First-principles data

TM predicts that a substitutional indium impurity at the gallium site (site 2 of 3) in Al1 Ga6 Sb7 in Imm2, no. 44 (1/12 substitution) has a calculated widest gap near the Fermi level of 0.406 eV and a calculated gap between filled and empty levels of 0.406 eV.

Experimentally, undoped CuBS2 (I-42d) has a band gap of 3.61 eV (powder, UV-Vis diffuse reflectance). HSE06 gives Zn substituting for Cu in CuBS2 in I-42d (6.25% Zn) a calculated widest gap near the Fermi level of 2.691 eV and a calculated gap between filled and empty levels of 0.000 eV.

HSEsol predicts that Na$_3$BS$_3$ (sodium orthothioborate) in C2/c, no. 15 has a calculated widest gap near the Fermi level of 3.571 eV and a calculated gap between filled and empty levels of 3.571 eV.

r2SCAN+D4 gives a nanosheet of CuF$_3$ (copper trifluoride) a calculated widest gap near the Fermi level of 1.774 eV and a calculated gap between filled and empty levels of 1.774 eV.

In the lab, WSSe (P3m1) shows an optical gap of 1.84 eV (film, 1 layer, photoluminescence band centre). rVV10 predicts that WSSe in Pnma has a calculated widest gap near the Fermi level of 0.934 eV and a calculated gap between filled and empty levels of 0.934 eV.

Experimentally, undoped Mg3 O14 P2 Pb3 Te1 (trigonal, P321) has a band gap of 4.96 eV. ωB97X predicts that a substitutional antimony impurity at the phosphorus site in Mg3 O14 P2 Pb3 Te1 in P321, no. 150 (1/4 substitution) has a calculated widest gap near the Fermi level of 9.130 eV and a calculated gap between filled and empty levels of 9.130 eV.

In the lab, In0.4Ga0.6P (alloy, F-43m) shows an optical gap of 1.85 eV (continuous film 3-3.5 nm thick on GaP(111), made by In ion implantation and annealing, optical absorption edge extrapolation). PBEsol predicts that a substitutional cadmium impurity at the gallium site (site 2 of 2) in ordered In$_{0.4}$Ga$_{0.6}$P in C2, no. 5 (16.7% Cd doping) has a calculated widest gap near the Fermi level of 0.998 eV and a calculated gap between filled and empty levels of 0.000 eV.

In experiments on YTaO4 (P2/c), the optical gap is 5.1 eV (at an unstated temperature, from absorption and luminescence, on a powder). r²SCAN predicts that a substitutional antimony impurity at the tantalum site in M'-yttrium orthotantalate in P2/c, no. 13 (1/4 substitution) has a calculated widest gap near the Fermi level of 4.625 eV and a calculated gap between filled and empty levels of 4.625 eV.